Calculated properties

Within r²SCAN, CrMnY<sub>2</sub>O<sub>6</sub> (P2<sub>1</sub>/c, no. 14) is found to have a shear modulus of 91 GPa and a Young's modulus of 236 GPa.
wurtzite LiBr (P6<sub>3</sub>mc, no. 186) was studied in r2SCANh, where its volume equals 25 Å³ per atom. When LiBr (Fm-3m) is measured, the volume is 20.81 Å³/atom (diffraction).